DFT results

| Crystal | Symmetry | System | Theory | Remark | Result | experiment |
|---|---|---|---|---|---|---|
| BiAsTa2O4S4 | - | freestanding sheet | WC | doubtful | valence band maximum below the vacuum level 6.3 eV | - |
| MoCu | P4/nmm | - | PBEsol | - | average DOS within approximately ±0.2 eV of the Fermi level 0.581 states/eV per atom; Fermi velocity averaged over the Fermi surface 4.004 10⁵ m/s; polarization-averaged intraband plasma energy 5.085 eV; Drude ħω_p (ab-plane component) 5.251 eV; ħω_p,c 4.736 eV; orientationally averaged ρλ figure of merit 10.19 10⁻¹⁶ Ω m² | - |
| Mo3VS4Se4 | P3m1 | (0001)-plane biaxial strain: +1% | PBE+D3(BJ) | - | average DOS within approximately ±0.4 eV of the Fermi level 0.143 states/eV per atom; spin polarisation near the Fermi level -21.66 %; largest local spin magnetic moment μ_spin 0.786 Bohr magnetons; total energy per atom referenced to zero strain 2.613 meV/atom; mean biaxial stress (tension positive) 2.293 GPa | - |
| scheelite-type silver pertechnetate | I41/a | +3% uniaxial deformation along [001] | r²SCAN | doubtful | minimum first-shell coordination distance d_min of Ag 2.530 Å; largest Ag–ligand distance in the first coordination shell 2.556 Å | - |
| CuCrV2O8 | C2/m | - | r²SCAN | - | largest local spin magnetic moment μ_spin 2.680 Bohr magnetons | - |
| stannous telluride | - | freestanding sheet | HSE06 | - | theoretical E_g (direct) 0.844 eV | - |
| CuGaCl4 | P2/m | - | PBE+D3 | - | V/N 21 A^3/atom | CuGaCl4 (P-42c): volume = 24.90 Å³/atom (288 K, diffraction) |
| ordered Al0.25Ga0.75Sb | P-43m | (110) plane strained biaxially by -3.6%, remaining dimensions unchanged | MACE-MPA-0+D3(BJ) (machine-learned potential) | - | total energy per atom referenced to zero strain 33.77 meV/atom; mean biaxial stress (tension positive) -5.645 GPa | - |
| ordered Hf0.25Zr0.25Ti0.5O2 | Pm | - | WC | - | average electron effective mass 1.56 mₑ | - |
| Cu2CdSiSe4 | I-4 | (001)-plane biaxial strain: -1.2% | RPBE | - | average electron effective mass 0.10 mₑ | - |
| BiSbTe3 | - | sheet, -1% biaxial strain in its plane | PBEsol+D3(BJ) | - | total energy per atom referenced to zero strain 1.612 meV/atom; average in-plane stress (tensile positive) -0.820 N/m | - |
| cubic Laves phase CaPd2 | - | pressure: 4.5 GPa | AM05 | - | average DOS within approximately ±0.2 eV of the Fermi level 0.573 states/eV per atom | - |
| ordered PbSe0.875Te0.125 | C2/m | - | WC | - | theoretical E_g (direct) 0.236 eV | - |
| ZrSi2C3 | P3m1 | - | PET-MAD-S 1.6 (machine-learned potential) | - | shear modulus (VRH average) 63.74 GPa; Young's modulus E in the Hill approximation 170.4 GPa; elastic constant C11 344.8 GPa; elastic constant C12 77.71 GPa; elastic constant C13 84.43 GPa; elastic constant C33 388.7 GPa | - |
| hcp yttrium | - | pressure: 8 GPa | RPBE | - | basal-plane ρλ 12.13 10⁻¹⁶ Ω m²; ρλ along the c-axis 5.368 10⁻¹⁶ Ω m² | - |
| Hg6SeTe5 | Cmmm | - | r²SCAN | - | D_calc 9.625 g/cm³; average distance from each atom to its closest neighbor 2.967 Å; lattice constant a 6.058 Å; lattice parameter b 18.06 Å; unit-cell edge length c 6.057 Å; average distance from the Hg site to its 6 nearest neighbors 3.023 Å | - |